- ScTiSb [I4/mmm, #139]: r2SCAN+rVV10 largest site-resolved magnetic moment 0.77 μ_B, saturation magnetic polarisation Js 0.00 T, unsigned degree of spin polarisation at EF 0.00 %, min(E_non-FM) − EFM -17 meV per magnetic atom
- Cu2Mg(PO4)2 [P-1]: r2SCAN+U largest site-resolved magnetic moment 0.75 μ_B, saturation magnetic polarisation Js 0.00 T, min(E_non-FM) − EFM -7 meV per magnetic atom
- Gd₄Te₇ [P-4m2, #115]: r2SCAN (remark: the magnetic order is undecided) largest site-resolved magnetic moment 7.06 μ_B, saturation magnetic polarisation Js 0.96 T, unsigned degree of spin polarisation at EF 8 %, min(E_non-FM) − EFM 1 meV per magnetic atom
- Na₂CuO₂ [Immm, #71]: r2SCAN largest site-resolved magnetic moment 0.60 μ_B, saturation magnetic polarisation Js 0.00 T, min(E_non-FM) − EFM -13 meV per magnetic atom
- VWNi₆ [Pmm2, #25]: r2SCAN (remark: the magnetic order is undecided) largest site-resolved magnetic moment 0.23 μ_B, saturation magnetic polarisation Js 0.00 T, unsigned degree of spin polarisation at EF 0.00 %, min(E_non-FM) − EFM -1 meV per magnetic atom
- CoNb₃S₆ [P6₃22, #182]: r2SCAN largest site-resolved magnetic moment 2.09 μ_B, saturation magnetic polarisation Js 0.00 T, unsigned degree of spin polarisation at EF 0.00 %, min(E_non-FM) − EFM -10 meV per magnetic atom [expt.: ordered moment 1.64 μB (for Co, 10 K, powder neutron diffraction)]
- O'3-sodium nickel oxide [C2/m, #12]: r2SCAN (remark: the magnetic order is undecided) largest site-resolved magnetic moment 0.83 μ_B, saturation magnetic polarisation Js 0.30 T, min(E_non-FM) − EFM 0.0 meV per magnetic atom [expt.: ordered moment 1 μB (monoclinic Jahn-Teller distorted layered structure, powder, for Ni, neutron diffraction)]
- MnFe₄Si₃ [Im-3m, #229]: r2SCAN largest site-resolved magnetic moment 2.76 μ_B, saturation magnetic polarisation Js 0.42 T, unsigned degree of spin polarisation at EF 100 %, min(E_non-FM) − EFM 61 meV per magnetic atom [expt.: MnFe4Si3 (alloy, P63/mcm): saturation moment per atom 0.9523 μB (20 K, vibrating-sample magnetometry)]
- Sc₂SnO [Pnma, #62]: r2SCAN largest site-resolved magnetic moment 0.19 μ_B, saturation magnetic polarisation Js 0.05 T, unsigned degree of spin polarisation at EF 58 %
- Sr₅Cr₅O₁₄ [R-3m, #166]: r2SCAN largest site-resolved magnetic moment 2.25 μ_B, saturation magnetic polarisation Js 0.00 T, unsigned degree of spin polarisation at EF 93 %
- NaGd₂Se₃ [C2/m, #12]: r2SCAN largest site-resolved magnetic moment 7.09 μ_B, saturation magnetic polarisation Js 0.00 T, unsigned degree of spin polarisation at EF 0.00 %, min(E_non-FM) − EFM -15 meV per magnetic atom
- MnGeF₆ [Fm-3m, #225]: r2SCAN+U largest site-resolved magnetic moment 4.28 μ_B, saturation magnetic polarisation Js 0.00 T, min(E_non-FM) − EFM -6 meV per magnetic atom
- pyrochlore Dy₂V₂O₇: HSE06 (remark: 4f moments left out) largest site-resolved magnetic moment 0.83 μ_B, saturation magnetic polarisation Js 0.19 T, min(E_non-FM) − EFM 5 meV per magnetic atom
- BaMn₂Ru₄O₁₁ [C2/c, #15]: r2SCAN largest site-resolved magnetic moment 3.52 μ_B, saturation magnetic polarisation Js 0.11 T, min(E_non-FM) − EFM -108 meV per magnetic atom
- ScNb₂O₆ [P2₁/c, #14]: r2SCAN+rVV10 (remark: the magnetic order is undecided) largest site-resolved magnetic moment 0.21 μ_B, saturation magnetic polarisation Js 0.10 T, unsigned degree of spin polarisation at EF 65 %, min(E_non-FM) − EFM 2 meV per magnetic atom
- Y₄RuIn₃ [P4/mmm, #123]: r2SCAN (remark: the magnetic order is undecided) largest site-resolved magnetic moment 0.12 μ_B, saturation magnetic polarisation Js 0.02 T, unsigned degree of spin polarisation at EF 6 %, min(E_non-FM) − EFM 4 meV per magnetic atom
- Fe₂Ga₃Ge [Fd-3m, #227]: r2SCAN largest site-resolved magnetic moment 1.94 μ_B, saturation magnetic polarisation Js 0.00 T, min(E_non-FM) − EFM -131 meV per magnetic atom
- Ba₄Fe₂Se₄I₅ [I4/m, #87]: r2SCAN largest site-resolved magnetic moment 3.30 μ_B, saturation magnetic polarisation Js 0.00 T, min(E_non-FM) − EFM -262 meV per magnetic atom
- Cu₅SnO₄(BO₃)₂ [P2₁/c, #14]: r2SCAN+U (remark: the magnetic order is undecided) largest site-resolved magnetic moment 0.71 μ_B, saturation magnetic polarisation Js 0.06 T, min(E_non-FM) − EFM -9 meV per magnetic atom
- Ni₄FeS₄ [I-42m, #121]: r2SCAN largest site-resolved magnetic moment 2.54 μ_B, saturation magnetic polarisation Js 0.01 T, unsigned degree of spin polarisation at EF 68 %, min(E_non-FM) − EFM 29 meV per magnetic atom
- MnAlSiO5 [Pnnm]: r2SCAN+U largest site-resolved magnetic moment 3.26 μ_B, saturation magnetic polarisation Js 0.00 T, min(E_non-FM) − EFM -53 meV per magnetic atom
- Cu₆GeO₈ [R-3m, #166]: r2SCAN+U largest site-resolved magnetic moment 0.61 μ_B, saturation magnetic polarisation Js 0.00 T, min(E_non-FM) − EFM -54 meV per magnetic atom
- ThCo₂Ge₂ [I4/mmm, #139]: r2SCAN largest site-resolved magnetic moment 0.99 μ_B, saturation magnetic polarisation Js 0.25 T, unsigned degree of spin polarisation at EF 7 %, min(E_non-FM) − EFM 8 meV per magnetic atom
- HfMoO₄ [P2/c, #13]: r2SCAN0 largest site-resolved magnetic moment 1.10 μ_B, saturation magnetic polarisation Js 0.00 T, min(E_non-FM) − EFM -1 meV per magnetic atom
- Fe₁₃Zn₃ [Amm2, #38]: r2SCAN largest site-resolved magnetic moment 2.87 μ_B, saturation magnetic polarisation Js 2.06 T, unsigned degree of spin polarisation at EF 49 %, min(E_non-FM) − EFM 88 meV per magnetic atom
- hexagonal Laves phase ScFe₂ [P6₃/mmc, #194]: r2SCAN largest site-resolved magnetic moment 2.49 μ_B, saturation magnetic polarisation Js 0.91 T, unsigned degree of spin polarisation at EF 50 %, min(E_non-FM) − EFM 102 meV per magnetic atom [expt.: net moment 0.967 μB/atom (at 4.2 K, by magnetometry)]
- Cu₂CoSiO₅ [P2₁, #4]: r2SCAN+U largest site-resolved magnetic moment 2.60 μ_B, saturation magnetic polarisation Js 0.00 T, min(E_non-FM) − EFM -18 meV per magnetic atom
- TmSc₂Bi [P4/mmm, #123]: r2SCAN (remark: 4f moments left out) largest site-resolved magnetic moment 0.83 μ_B, saturation magnetic polarisation Js 0.35 T, unsigned degree of spin polarisation at EF 30 %, min(E_non-FM) − EFM 35 meV per magnetic atom
- Ca₂AlCrO₅ [Ima2, #46]: r2SCAN+U largest site-resolved magnetic moment 2.35 μ_B, saturation magnetic polarisation Js 0.00 T, min(E_non-FM) − EFM -85 meV per magnetic atom
- NaCl-type gadolinium bismuthide: r2SCAN largest site-resolved magnetic moment 7.10 μ_B, saturation magnetic polarisation Js 0.00 T, unsigned degree of spin polarisation at EF 0.00 %, min(E_non-FM) − EFM -11 meV per magnetic atom
- NdFe₂Al [Pmma, #51]: r2SCAN (remark: 4f moments left out; the magnetic order is undecided) largest site-resolved magnetic moment 2.53 μ_B, saturation magnetic polarisation Js 0.66 T, unsigned degree of spin polarisation at EF 4 %, min(E_non-FM) − EFM 1 meV per magnetic atom
- SrNdCrO₄ [I4mm, #107]: HSE06 (remark: 4f moments left out) largest site-resolved magnetic moment 2.34 μ_B, saturation magnetic polarisation Js 0.00 T, min(E_non-FM) − EFM -78 meV per magnetic atom